{"formula": "ordered In0.25Ga0.75N", "sg": "Pmm2, No. 25", "xc": "r2SCANh", "calculated electronic band gap [eV]": 1.94, "experimental value": "In0.25Ga0.75N (alloy, P63mc): band gap = 2.55 eV (film, 105 nm, 295 K, optical transmission)"}
{"formula": "Ca1 O6 Os1 Ru1", "sg": "P312, No. 149", "xc": "GW (G0W0 from r2SCAN)", "calculated min. direct gap [eV]": 0.517}
{"formula": "AuCd-type NbPt", "case": "uniaxial strain ε = +1.6% along [001]", "xc": "r2SCAN", "lattice constant a [Å]": 4.600, "b-axis length [Å]": 2.780, "c [Å]": 5.112, "volumetric mass density [g/cc]": 14.63, "mean NN distance [Å]": 2.780, "smallest first-neighbour distance of platinum [Å]": 2.780}
{"formula": "Pd1 Ta3 Zn2", "sg": "P4/mmm, No. 123", "xc": "rVV10", "mean atomic volume [Å^3/atom]": 16.4}
{"formula": "zinc-blende CdSe", "sg": "F-43m", "case": "-1% biaxial strain in the (110) plane", "xc": "HSE06", "mean atomic volume [Å^3/atom]": 28.7, "experimental value": "unstrained CdSe (P63mc): volume = 28.05 Å³/atom (diffraction)"}
{"formula": "Al5 Ni1 Pt4", "sg": "P4/mmm, No. 123", "xc": "PBEsol", "calculated electronic band gap [eV]": 0.00}
{"formula": "Mg1 Nb2 Ti1", "sg": "P4/mmm, No. 123", "case": "at the lattice parameters of MgZr2Ti", "xc": "r2SCAN", "calculated electronic band gap [eV]": 0.00}
{"formula": "TiMo2S4Se2", "sg": "P-3m1", "xc": "rVV10", "bulk elastic modulus [GPa]": 46}
{"formula": "Ba5 P4", "sg": "Cmce, No. 64", "xc": "CHGNet 0.3.0+D3(BJ) (machine-learned potential)", "mean atomic volume [Å^3/atom]": 31.7, "experimental value": "Ba5 P4 (Pnma): volume = 32.10 Å³/atom (diffraction)"}
{"formula": "Zn3Mg2STe4", "sg": "R3m", "xc": "SevenNet-l3i5 (machine-learned potential)", "G_VRH [GPa]": 15.78, "aggregate Young's modulus Y (VRH) [GPa]": 41.97, "elastic stiffness coefficient c11 [GPa]": 64.39, "elastic stiffness coefficient c12 [GPa]": 33.04, "elastic stiffness coefficient c13 [GPa]": 25.05, "elastic stiffness coefficient c33 [GPa]": 74.91}
{"formula": "YCu4Al", "sg": "F-43m", "case": "on the lattice of ScCu4Al", "xc": "MS2", "calculated electronic band gap [eV]": 0.00}
{"formula": "TiTaRuAl", "sg": "Pmmm", "xc": "HISS", "mean density of states in a window of roughly ±0.2 eV centred on EF [states/eV per atom]": 0.482, "average band velocity magnitude at EF [10⁵ m/s]": 5.255}
{"formula": "Hg6S3Se2Te", "sg": "P3m1", "xc": "r2SCAN+rVV10", "mean atomic volume [Å^3/atom]": 28.2}
{"formula": "TiV3", "sg": "P4/mmm", "xc": "N12-SX", "mean density of states in a window of roughly ±0.2 eV centred on EF [states/eV per atom]": 1.221, "average band velocity magnitude at EF [10⁵ m/s]": 4.931}
{"formula": "Si1 Ti3", "sg": "Pmmn, No. 59", "xc": "r2SCAN", "electron-phonon resistivity at 300 K [μΩ cm]": 67.9}
{"formula": "ordered GaP0.5As0.5", "sg": "P3m1, No. 156", "case": "+3.38% shear deformation between [11-20] and [1-100]", "xc": "MACE-MPA-0+D3(BJ) (machine-learned potential)", "remark": "without LO-TO splitting", "highest Γ-point phonon frequency [cm⁻¹]": 365}